First-principles data

formula; symmetry; case; functional; remark; result; experiment
InTi8; #139; -; revTPSS; -; N(E) within ~0.2 eV of EF 1.221 states/eV per atom; -
wolframite-type gallium tantalate; -; +3% biaxial strain in the (001) plane, other dimensions held; PBEsol; -; mean in-plane stress σ∥ (positive = tensile) 12.55 GPa; -
Co2GaTi; #225; -; HSE06; doubtful; calculated band gap 0.00 eV; -
ordered W0.5Mo0.5S2; #187; P-6m2 order with 0% unlike pairs; HSE06+D3; -; mean atomic volume 17.8 Å³/atom; -
BMnPb; #11; -; HSE06; -; calculated band gap 0.00 eV; -
Ba3Ga4Pb2; #12; -; PBEsol; -; mean atomic volume 30.9 Å³/atom; -
Mn7Ni; Pmmm; -; r²SCAN; doubtful; "N(E) within ~0.2 eV of EF 0.912 states/eV per atom; spin polarisation near the Fermi level -4.50 %; maximum atom-resolved spin moment 2.772 Bohr magnetons"; -
N2Te3O2; C2/c; -; HSE06+D3(BJ); -; calculated band gap 0.00 eV; -
BDyPRu2; #63; -1.5% biaxial strain in the (001) plane; MACE-MPA-0 (machine-learned potential); -; "energy difference ΔE with respect to the unstrained lattice 6.903 meV atom⁻¹; mean in-plane stress σ∥ (positive = tensile) -4.954 GPa"; -
ordered CdSe0.125Te0.875; #25; -; HISS; -; calculated band gap 1.76 eV; -
ordered Sn0.5Ge0.5; #194; -; PET-OMAD-S (machine-learned potential); -; mean atomic volume 23.6 Å³/atom; -
thallium lead iodide; #62; -; r²SCAN; doubtful; hole eff. mass (directional harmonic avg.) 0.870 m0; -
BiCaO6RaSc; #216; -; LAK; doubtful; electron effective mass m* 0.54 m0; -
fluorite-type SnO2; Fm-3m; -; TPSS; doubtful: it includes the strain energy of another functional's geometry; formation enthalpy -1.51 eV/atom; SnO2 (tetragonal, P42/mnm): formation enthalpy -580.7 kJ/mol (298 K)
BNPbPd; #129; -; PET-OMat-S (machine-learned potential); -; mean atomic volume 15.3 Å³/atom; -
CoNiRu2Si4; #65; -; r²SCAN; -; formation enthalpy -0.35 eV/atom; -
Au2IrMg3; #123; -; HSE06; -; calculated band gap 0.00 eV; -
selenium; #67; at 4.5 GPa; r²SCAN+rVV10; doubtful: the cell's symmetry or starting geometry may have kept it from a lower structure; mean atomic volume 22.3 Å³/atom; Se (P21/c) at ambient pressure: volume 30.28 Å³/atom (diffraction)
CGaHf3; #63; -; PET-OMat-S (machine-learned potential); -; mean atomic volume 17.1 Å³/atom; -
B4VW; #47; -1% uniaxial strain along [100]; HSE06; -; calculated band gap 0.00 eV; -
AlIn5N4Sb2; #25; -; HSE06; -; calculated band gap 0.00 eV; -
Sr2Cu2O5; Pbam; +2.4% uniaxial strain along [100], other dimensions held; PET-OMAD-S (machine-learned potential); -; "energy difference ΔE with respect to the unstrained lattice 3.501 meV atom⁻¹; stress along the uniaxial loading direction (positive for tension) 3.746 GPa"; -
Br3ClI2Ti2; #6; +1.5% shear strain between [001] and [010]; r²SCAN+D3(BJ); -; "energy difference ΔE with respect to the unstrained lattice 0.123 meV atom⁻¹; shear stress 0.085 GPa"; -
C6H28N6S6Ge2; #2; -; PBEsol; -; formation enthalpy -0.33 eV/atom; -